| Compound | Space group | experiment | Functional | Remark | Highest zone-center phonon [cm⁻¹] |
|---|---|---|---|---|---|
| monoclinic CaTi3(BO3)4 | No. 5 | - | r2SCAN+U | has imaginary modes; without LO-TO splitting | 1308 |
| monoclinic PbV2O6 | No. 12 | - | r2SCAN+rVV10 | without LO-TO splitting | 1009 |
| monoclinic NaFe3(SO4)2(OH)6 | No. 5 | - | r2SCAN+U | without LO-TO splitting | 3580 |
| monoclinic LiCo2O4 | No. 10 | - | r2SCAN+U | without LO-TO splitting | 639 |
| orthorhombic NaLaP2O7 | No. 62 | - | DFT-r2SCAN | has imaginary modes; without LO-TO splitting | 1228 |
| Tb4N2Se3 | C2/m | - | DFT-r2SCAN | without LO-TO splitting | 652 |
| triclinic La3TaO7 | No. 2 | - | DFT-r2SCAN | without LO-TO splitting | 832 |
| SiSb | C2/m | - | r2SCAN+rVV10 | without LO-TO splitting | 486 |
| Zr2InN MAX phase | - | - | DFT-r2SCAN | without LO-TO splitting | 507 |
| monoclinic Cr3O8 | No. 12 | - | r2SCAN+U+rVV10 | without LO-TO splitting | 1066 |
| tetragonal Ti2FePtSb2 | No. 122 | - | DFT-r2SCAN | without LO-TO splitting | 289 |
| monoclinic TaOI2 | No. 12 | - | r2SCAN+rVV10 | without LO-TO splitting | 401 |
| orthorhombic YGe | No. 62 | - | DFT-r2SCAN | without LO-TO splitting | 206 |
| Ba2CaWO6 | C2/m | Ba2CaWO6 (I4/m): highest zone-centre phonon = 834 cm⁻¹ (powder, Raman) | DFT-r2SCAN | without LO-TO splitting | 830 |
| rhombohedral Ca3LaRhO6 | No. 167 | - | DFT-r2SCAN | without LO-TO splitting | 573 |
| monoclinic MgFeSi2O6 | No. 15 | - | r2SCAN+U | without LO-TO splitting | 1058 |
| tetragonal SrZrO3 | No. 127 | - | DFT-r2SCAN | without LO-TO splitting | 771 |
| cubic Co5FeS8 | No. 216 | - | DFT-r2SCAN | without LO-TO splitting | 389 |
| hexagonal BaGeSi3O9 | No. 188 | - | DFT-r2SCAN | without LO-TO splitting | 1150 |
| KP | P212121 | - | r2SCAN+rVV10 | without LO-TO splitting | 373 |
| trigonal Ba3Ge6O9N4 | No. 143 | - | DFT-r2SCAN | without LO-TO splitting | 874 |
| Sc4SeS2 | R-3m | - | DFT-r2SCAN | without LO-TO splitting | 340 |
| tetragonal LaOTeSe2 | No. 129 | - | DFT-r2SCAN | without LO-TO splitting | 444 |
| orthorhombic perovskite NaTaO3 | No. 62 | - | DFT-r2SCAN | without LO-TO splitting | 949 |
| Ca2YIrO6 | P21/c | - | DFT-r2SCAN | has imaginary modes; without LO-TO splitting | 743 |
| monoclinic Cu2CdSiSe2S2 | No. 5 | - | DFT-r2SCAN | without LO-TO splitting | 484 |
| orthorhombic BaSrSiO4 | No. 19 | - | DFT-r2SCAN | without LO-TO splitting | 950 |
| monoclinic C3H4CuN3S | No. 14 | - | r2SCAN+rVV10 | without LO-TO splitting | 3259 |
| orthorhombic BaSrMgP2 | No. 36 | - | r2SCAN+rVV10 | without LO-TO splitting | 312 |
| rhombohedral InCrF6 | No. 148 | - | r2SCAN+U | without LO-TO splitting | 621 |
| triclinic AgRh(PO4)2 | No. 2 | - | DFT-r2SCAN | without LO-TO splitting | 1100 |
| Zn5Al2S8 | I-4m2 | - | DFT-r2SCAN | without LO-TO splitting | 486 |